First-principles data

| Formula | Symmetry | Case | Theory | Remark | Result | expt. |
|---|---|---|---|---|---|---|
| SrPtAs | P-6m2 | - | HSE06 | - | theoretical band gap 0.00 eV | SrPtAs (P63/mmc): band gap 0 eV (a metal, no gap) |
| LaRuPbSi | P21/m | - | PET-OMat-S (machine-learned potential) | - | volume 22.7 Å³/atom | - |
| SnCu2P2 | P-3m1, No. 164 | - | MACE-MPA-0 (machine-learned potential) | - | volume 17.3 Å³/atom | - |
| AgCu2Al | Pmmn | (100) surface, 8.6 Å film | PBEsol+D3(BJ) | - | density of states within about 0.2 eV of the Fermi level 0.380 states/eV per atom | - |
| AlGaCu4TiSc | P4/mmm, No. 123 | germanium-on-aluminum substitution, substituted fraction x = 1/4 | r2SCAN | - | density of states within about 0.4 eV of the Fermi level 0.296 states/eV per atom | - |
| Cu2Ni3Ru2 | R3m, No. 160 | (11-20) facet, 3.9 Å slab | PBEsol | - | mean distance to the nearest neighbour 2.372 Å; distance between the film's outermost nuclei 2.435 Å; shortest distance between two atoms 2.224 Å | - |
| ScZr9In2 | P4/mmm | neutral Zr-on-In antisite, 24-atom cell, from the pure elements | r2SCAN | - | defect formation energy 1.77 eV | - |
| AlNaSi | P4/nmm, No. 129 | - | LDA | - | volume 19.9 Å³/atom | volume 21.03 Å³/atom (diffraction) |
| Ir2CoNi | I-4m2 | (100) surface, 5.4 Å film | HSEsol | doubtful | work function 5.10 eV | - |
| LuNaSe2 | R-3m, No. 166 | (11-20) facet, 6.0 Å slab | HSE06 | - | ionization energy 5.01 eV | - |
| BaSrBiF2 | I4mm | (100) surface, 8.2 Å film | LDA | doubtful | work function 2.91 eV | - |
| Zn4PdPt2 | I4/mmm, No. 139 | neutral zinc-on-platinum antisite defect, 28-atom simulation cell, with respect to the elemental phases | rev-vdW-DF2 | doubtful: it includes the strain energy of another functional's geometry | defect formation energy 1.26 eV | - |
| Hf3SnS8 | P2/m | sheet, 1 layer | rVV10 | - | cleavage energy 0.36 J/m2 | - |
| NbZr3N4 | R-3m, No. 166 | (11-20) facet, 8.0 Å slab | PBEsol | - | surface energy 2.84 J/m2 | - |
| BaSr3O8 | Immm | - | r²SCAN+D3(BJ) | doubtful: the cell and its end members may not have kept one structure | energy of mixing from BaO2 and SrO2 in the I4/mmm structure 18.08 meV/atom | - |
| Sc2Co2Zn | - | (100) film, about 10 Å thick (on the ordered crystal's own axes), with Mn for the outermost Co | PBEsol | - | mean distance to the nearest neighbour 2.474 Å; height between the outermost atoms 8.068 Å; distance from a replaced site to the nearest atom of the rest of the film 2.491 Å | - |
| NiTeO4 | Imma, No. 74 | neutral oxygen vacancy (next to 1 Ni and 2 Te), simulation box of 24 atoms | r2SCAN | not the ground state | mean outward shift of the defect site's first shell of neighbours -0.044 Å; largest shift of a host atom 0.697 Å | - |
| In2Cu2MgS5 | Cm, No. 8 | - | r2SCAN | - | energy of formation -0.83 eV/atom | - |
| Cu6Pd6La | C2/m, No. 12 | - | BEEF-vdW | - | density of states within about 0.4 eV of the Fermi level 0.319 states/eV per atom | - |
| Ga4Ge2SeS | I-4 | - | AM05 | - | energy of mixing from Ga2GeS and Ga2GeSe in the I-42d structure 2.714 meV/atom | - |
| InSb2O4Br | P4/mmm, No. 123 | - | r2SCAN | - | lattice constant a 3.735 Å; lattice constant c 9.077 Å | - |
| Al2Co3Nb | P4/mmm, No. 123 | cadmium-on-aluminum substitution, substituted fraction x = 1/8 | HSE06 | doubtful: it includes the strain energy of another functional's geometry | substitution energy 3.41 eV | - |
| SnGaAg2Sr | I4mm, No. 107 | neutral strontium vacancy, simulation box of 25 atoms | r²SCAN+SOC | - | density of states within about 0.4 eV of the Fermi level 0.442 states/eV per atom | - |
| Sn2Mn3S2 | R-3m, No. 166 | neutral tin vacancy (6-fold site), simulation box of 28 atoms | PBEsol+DMFT | - | largest lasting moment of a d shell in the paramagnet 2.927 μB; largest instantaneous moment of a d shell 3.253 μB | - |
| CaHOF | Pmn21, No. 31 | - | SevenNet-0 (machine-learned potential) | - | volume 12.6 Å³/atom | - |
| Ta2O5 | Pmmn | Cr substituting for Ta, 6.25% Cr | HSE06 | - | lattice constant a 3.825 Å; lattice constant b 12.88 Å; lattice constant c 3.877 Å; mean distance from the doped site to its 6 nearest neighbours 1.873 Å; change in volume per atom -0.939 % | - |
| InScLa2O6 | P21/c, No. 14 | (010) facet, 8.5 Å slab | PBEsol | - | mean distance to the nearest neighbour 2.134 Å; distance between the film's outermost nuclei 7.385 Å; shortest distance between two atoms 1.970 Å | - |
| PtNbS2Se2 | Pm, No. 6 | 2D sheet, 1-layer slab | optB88-vdW | - | density of states within about 0.2 eV of the Fermi level 0.598 states/eV per atom | - |
| Au2Nb | P6/mmm, No. 191 | (11-20) facet, 4.6 Å slab | r²SCAN+SOC | - | surface energy 1.50 J/m2 | - |
| B2 RuTi | - | manganese-on-titanium substitution, 25% Mn doping | r2SCAN | - | lattice constant a 3.048 Å; mean distance from the doped site to its 8 nearest neighbours 2.639 Å; change in volume per atom -1.791 % | - |
| Co4Ca4SiGeN2 | C2/m, No. 12 | - | PBEsol | - | volume 16.4 Å³/atom | - |
| InKH | R-3m, No. 166 | (11-20) facet, 10.2 Å slab | PBEsol | - | work function 2.86 eV | - |